First-principles data

Co1 Cu1 (P-6m2, hexagonal) / EAM (force field) / bulk elastic modulus 141 GPa
Bi1 Li2 Nb1 O6 (R3, rhombohedral) / SevenNet-0 (machine-learned potential) / bulk elastic modulus 64 GPa
zinc-blende gallium bismide (F-43m, cubic) / DFT-LDA / bulk elastic modulus 46 GPa
O6 Sn1 Sr2 Zr1 (Amm2, orthorhombic) / rigid-ion Morse (force field) (remark: doubtful) / bulk elastic modulus 168 GPa
Co1 Ni1 Ru1 Si6 (P3m1, trigonal) / PET-OMat-S (machine-learned potential) / bulk elastic modulus 151 GPa
In4PSb3 (P-4m2) / r²SCAN / bulk elastic modulus 48 GPa
Hg2 Mg4 Se3 Te3 (P3m1, trigonal) / GGA-PBEsol / bulk elastic modulus 42 GPa
Bi5As3 (R3m) / PET-OMAD-S (machine-learned potential) / bulk elastic modulus 42 GPa
Pt3 S2 Se4 (C2/m, monoclinic) / PBE+D3(BJ) / bulk elastic modulus 64 GPa
Al2 As2 In1 Sb1 (P3m1, trigonal) / r²SCAN / bulk elastic modulus 60 GPa
half-Heusler YNiBi / GGA-PBEsol / bulk elastic modulus 91 GPa
CuAu-ordered InGaSb2 (P-4m2) / SevenNet-0 (machine-learned potential) / bulk elastic modulus 37 GPa
Fe2PtPd (Pmmm) / EAM (force field) / bulk elastic modulus 187 GPa
Sn3 Th1 (Pm-3m, cubic), in the unit cell of ThRh3 / r²SCAN / bulk elastic modulus 393 GPa
MgAl (R-3m) / MACE-MPA-0 (machine-learned potential) / bulk elastic modulus 54 GPa
CuGaO2 (P3m1) / SevenNet-0 (machine-learned potential) / bulk elastic modulus 112 GPa [experiment: CuGaO2 (delafossite, R-3m): bulk modulus = 202 GPa (powder)]
NaLiGa2Se4 (C2221) / PET-OMat-S (machine-learned potential) / bulk elastic modulus 27 GPa
4H-elemental silicon / CHGNet 0.3.0 (machine-learned potential) / bulk elastic modulus 75 GPa [experiment: Si (Fd-3m): bulk modulus = 99 GPa (experimental reference value)]
HfNb3N4 (Pm-3m) / GGA-PBEsol / bulk elastic modulus 324 GPa
Al5 As4 P1 (I-4m2, tetragonal) / MACE-MPA-0 (machine-learned potential) / bulk elastic modulus 87 GPa
Ru2 Sc3 (P63/m, hexagonal) / GGA-PBE / bulk elastic modulus 103 GPa
C3 Nb1 Ta2 (P-62c, hexagonal) / PET-OMat-S (machine-learned potential) / bulk elastic modulus 252 GPa
In1 Li1 Se1 (P4/mmm, tetragonal) / GGA-PBE / bulk elastic modulus 24 GPa
rock-salt titanium(III) nitride / DFT-LDA / bulk elastic modulus 321 GPa [experiment: bulk modulus = 318 GPa (rock-salt)]